Crystal, Symmetry, System, Method, Remark, Result, experiment
wurtzite MgO, P63mc, -2.4% uniaxial strain along [1-100], MACE-MPA-0+D3(BJ) (machine-learned potential), -, average volume per atom 11.7 Å3/atom, "unstrained MgO (Fm-3m): volume = 9.34 Å³/atom (296 K, diffraction)"
tetragonal Ti2SrBaO6, "I4mm, #107", -2% biaxial strain in the (100) plane, DFT-PBEsol, -, energy relative to the unstrained structure 10.01 meV atom⁻¹; mean in-plane stress (negative in compression) -6.565 GPa, -
hexagonal Sn, "P63/mmc, #194", -, DFT-PBEsol, -, calculated density 5.692 g/cm^3; average nearest-neighbor distance 2.818 Å; cell parameter a 4.609 Å; lattice parameter c 15.06 Å; Sn-site bond length averaged over the 4 nearest neighbours 2.823 Å, "Sn (white tin, I41/amd): density = 7.3 g/cm³ (293 K)"
cubic TiZrBa2O6, "Fm-3m, #225", -, DFT-r2SCAN, doubtful: it includes the strain energy of another functional's geometry, formation energy per atom -3.52 eV/atom, -
orthorhombic InCuPCl, "I212121, #24", -1% biaxial strain in the (001) plane, DFT-PBEsol, -, energy relative to the unstrained structure 1.108 meV atom⁻¹, -
monoclinic WSnO5, "Pm, #6", -, DFT-PBEsol, -, computed lowest direct bandgap 1.089 eV, -
B2 AlRh, "Pm-3m, #221", -, LAK, -, polarization-averaged intraband plasma energy 4.822 eV; ρ_0λ averaged over transport directions 18.16 10⁻¹⁶ Ω m², -
NbWO5, Pmc21, -, DFT-r2SCAN, -, electronic density of states near the Fermi level (within about 0.4 eV) 0.283 states/eV per atom, -